Q: What does GLLB-SC give for CSi (P6_3/mmc)?
A: The calculated bandgap is 2.08 eV.
Experimentally, CSi (phase not stated) has a band gap of 2.86 eV (indirect).

Q: What does DFT (PBEsol) give for NdSi2Zn2 (I4/mmm)?
A: The density of states within about 0.2 eV of the Fermi energy is 1.471 states/eV per atom, the spin polarization P close to the Fermi level is 69.38 % and the maximum spin magnetic moment on a single atom is 3.114 Bohr magnetons.

Task: estimate the DFT (PBE) result for Ba2FeNbO6 (Amm2) (AFM, alternating (100) planes).
Answer: mean atomic volume 13.7 A^3/atom

Q: What does HSE06 hybrid DFT give for ilmenite CdO3Sn?
A: The calculated min. direct gap is 2.869 eV.
In the lab, it shows a band gap of 3.07 eV (ilmenite).

Q: What does r2SCAN meta-GGA give for Pb3SeTe4Zn2 (C2/m)?
A: The minimum first-shell coordination distance d_min of Zn is 2.571 Å and the distance from Zn to its farthest first-shell neighbor is 2.713 Å.

Task: estimate the DFT (PBEsol) result for ordered Hf0.5Zr0.5O2 (I4_1/a).
Answer: mean atomic volume 10.9 A^3/atom

Task: estimate the DFT (PBE) result for K4Sb2O5 (Amm2) (-3.6% uniaxial strain along [001], other dimensions held).
Answer: σ (uniaxial, tension positive) -1.680 GPa

Q: What does DFT (PBEsol) give for β-O7Si2Y2 (uniaxial strain ε = +1.5% along [010])?
A: The E(ε) − E(0) is 0.859 meV/atom and the σ (uniaxial, tension positive) is 1.416 GPa.

Task: estimate the PET-OMAD-S (machine-learned potential) result for tausonite (O3SrTi) ((001) in-plane biaxial strain of +1%).
Answer: E(ε) − E(0) 2.618 meV/atom and average of the two in-plane principal stresses (tension taken as positive) 3.495 GPa

Q: What does r2SCAN meta-GGA give for PdPt (Pm-3m)?
A: The density of states within about 0.2 eV of the Fermi energy is 1.082 states/eV per atom and the Fermi-surface average of vF is 5.375 10⁵ m/s.

Task: estimate the LAK result for w-BN (P63mc).
Answer: calculated bandgap 6.26 eV
Measurements on BN (hexagonal (h-BN), P63/mmc) find a band gap of 5.8 eV (reflection).

Q: What does r2SCAN+D3(BJ) give for 2H-AlP?
A: The lowest zone-center optical phonon frequency (negative if imaginary) is 109.8 cm^-1 and the mean high-frequency relative permittivity is 7.373.
In the lab, AlP (F-43m) shows an electronic permittivity of 7.54.

Q: What does r2SCAN meta-GGA give for KEuPd5Ag5 (Cmm2) (remark: doubtful)?
A: The density of states within about 0.4 eV of the Fermi energy is 0.604 states/eV per atom and the spin polarization P close to the Fermi level is 54.62 %.

Task: estimate the DFT (PBEsol) result for HfO6Sr2Ti (P4/mmm) ((001) in-plane biaxial strain of +2%).
Answer: out-of-plane strain ε⊥ for the (001) orientation -0.922 %

Task: estimate the MACE-MPA-0 (machine-learned potential) result for C5Ta3TiV (I4mm) (uniaxial strain ε = +0.75% along [001]).
Answer: E(ε) − E(0) 1.155 meV/atom and σ (uniaxial, tension positive) 4.591 GPa

Q: What does DFT (PBE) give for CMo2NTi4 (P-3m1) (pressure: 8 GPa)?
A: The density of states within about 0.2 eV of the Fermi energy is 0.864 states/eV per atom.

Q: What does vdW-DF2 give for S6Sr2WZn (Fm-3m)?
A: The density of states within about 0.2 eV of the Fermi energy is 0.267 states/eV per atom.

Task: estimate the PBEsol+U result for Ag2Cu2O6Te (C2/m) (lattice parameters set to Na2Cu2TeO6 values).
Answer: maximum spin magnetic moment on a single atom 0.686 Bohr magnetons

Task: estimate the MACE-MPA-0 (machine-learned potential) result for CIn2OTi4 (P-3m1).
Answer: bulk modulus B0 137 GPa

Q: What does GFN1-xTB (tight binding) give for a 2D slab of SSeTi (ε_biax = +1.2% in plane) (remark: doubtful: the gap is so narrow that the bands may be crossed or inverted)?
A: The calculated bandgap is 0.13 eV.

Task: estimate the r2SCAN+D3(BJ) result for a 2D slab of InSbSe2Te.
Answer: electron work function 5.69 eV

Task: estimate the r2SCAN meta-GGA result for ordered AlAs0.5Sb0.5 (R3m) ((0001) in-plane biaxial strain of +1.6%).
Answer: hole effective mass (harmonic mean over directions) 0.206 mₑ

Q: What does DFT (PBE) give for half-Heusler TiCoSb (F-43m) (+2.4% biaxial strain in the (111) plane)?
A: The lowest zone-center optical phonon frequency (negative if imaginary) is 213.7 cm^-1, the mean high-frequency relative permittivity is 20.95 and the direction-averaged n(0) is 4.577.

Task: estimate the vdW-DF-cx result for Co7Ge3Si3Ti4 (R3m) (pressure: 2 GPa).
Answer: density of states within about 0.4 eV of the Fermi energy 0.723 states/eV per atom